Calculated properties

| crystal | symmetry | system | theory | remark | result | experiment |
|---|---|---|---|---|---|---|
| AsN2U2 | P-3m1, trigonal | - | r²SCAN | - | shear modulus 78 GPa; Young's modulus 196 GPa | - |
| Co2GeNSr (112) | Cmcm, orthorhombic | - | r²SCAN | - | work function 3.39 eV | - |
| Sn2SrZn (11-1) | P2_1/m, monoclinic | - | r²SCAN | - | work function 3.70 eV | - |
| alpha-NaFeO2 | R-3m | transition: Néel | HSE06 fit to orders | - | mean-field Néel temperature by the fit to orders in HSE06 135 K; Curie-Weiss temperature by the fit to orders in HSE06 131 K; magnon bandwidth by the fit to orders in HSE06 22 meV; magnon speed by the fit to orders in HSE06 0.4 km/s | - |
| Al4CoFe2 | I4/mmm, tetragonal | - | r²SCAN | - | density 4.93 g/cm³; energy above competing phases 123 meV/atom; cohesive energy 4.27 eV/atom; states at Fermi level 0.47 per eV per atom | - |
| LiSb3O4Cl2 | Amm2 | (001) surface | r2SCAN+rVV10 | may be polar | surface energy 0.48 J/m² | - |
| Y3Ni | Pnma | - | r²SCAN | - | shear modulus 20 GPa; Young's modulus 53 GPa | - |
| RbSnS3 | P-1 | - | AFQMC on cohesion (against r2SCAN+rVV10) | - | correction by AFQMC to the cohesive energy -0.05 eV per atom | - |
| strontium nitride iodide (Sr2NI) | R-3m, rhombohedral | - | r²SCAN | - | net magnetic moment 0.00 μB per atom | - |
| double perovskite O6OsSr2Y | - | - | r²SCAN | - | calculated band gap 0.97 eV | - |
| Bi2MoO6 | Cmce | - | r²SCAN | - | formation energy -1.69 eV per atom | - |
| CoGa3GeY | I4mm, tetragonal | - | r2SCAN+DMFT at 600 K with a fixed double counting, paramagnetic | - | paramagnet's gap by DMFT 0.0 eV; mass enhancement by DMFT 1.11; instantaneous local moment by DMFT 1.359 μB; lasting local moment by DMFT 0.08 μB | - |
| juangodoyite C2CuNa2O6 | - | - | r2SCAN+rVV10 | - | shear modulus 21 GPa; Young's modulus 56 GPa | - |
| ScNi5 | P6/mmm | - | r²SCAN | - | volume 12.5 Å³ per atom | volume 12.34 Å³/atom (diffraction) |
| Co4Fe (210) | I4/m, tetragonal | - | r²SCAN | - | surface energy 2.66 J/m² | - |
| bismuthinite (bismuth sulfide) | Pnma, orthorhombic | - | r2SCAN+rVV10 | - | formation energy -0.45 eV per atom | formation enthalpy -143.1 kJ/mol (orthorhombic, 298 K) |
| magnesium oxide (MgO) | Fm-3m, cubic | - | the RPA on the volume (on r2SCAN's orbitals) | - | volume by the RPA 9.26 Å³ per atom | volume 9.31 Å³/atom (296 K, diffraction) |
| GaSe2 (001) | P-1, triclinic | - | r2SCAN+rVV10 | - | surface energy 0.32 J/m² | - |
| Tc2WZr | Fm-3m, cubic | - | r²SCAN | - | shear modulus 119 GPa; Young's modulus 309 GPa | - |
| NiTi2 | I4/mmm, tetragonal | - | r²SCAN | - | calculated band gap 0.00 eV | - |
| cadmium diarsenide (CdAs2) | I4_122, tetragonal | (211)-oriented surface | r²SCAN | may be polar | surface energy 0.63 J/m² | - |
| MoSc2 | P4/nmm, tetragonal | - | GGA-PBEsol | - | density 5.04 g/cm³; energy above competing phases 26 meV/atom; states at Fermi level 1.33 per eV per atom | - |
| MgNY3 (011) | Imma, orthorhombic | - | r²SCAN | - | surface energy 1.39 J/m² | - |
| Cu3Mo2O9 (102) | Pnma, orthorhombic | - | r²SCAN | may be polar | surface energy 0.40 J/m² | - |
| Ag2AlBO4 | I-4, tetragonal | - | AFQMC on cohesion (with the RPA's size correction) | - | cohesive energy by AFQMC 5.185 eV per atom; share of the cohesive energy that comes from correlation 35 % | - |
| Co2O3Sc2Se2 | Immm, orthorhombic | - | HSE | - | calculated least direct gap 1.28 eV | - |
| OPYZn | R-3m, rhombohedral | - | HSE06, with r2SCAN's spin-orbit correction | - | calculated band gap in the cell 2.00 eV | - |
| BIr6Mg2 (110) | Fm-3m, cubic | - | r²SCAN | - | surface energy 2.23 J/m² | - |
| Fe6Ge2Si | P-62m, hexagonal | - | r2SCAN with spin-orbit coupling in second variation | - | orbital moment of the most magnetic atom in r2SCAN 0.053 μB | - |
| N6TbTi4 | Cmcm, orthorhombic | - | r²SCAN | 4f levels left out | calculated band gap 0.00 eV | - |
| Mn3Nb6O11 | P-3m1, trigonal | start: r²SCAN | DFT (r2SCAN) | - | band gap of the r2SCAN run from which G0W0 starts 0.59 eV | - |
| A15 Mo3Sn | Pm-3n | (211) surface | r²SCAN | - | surface energy 2.32 J/m² | - |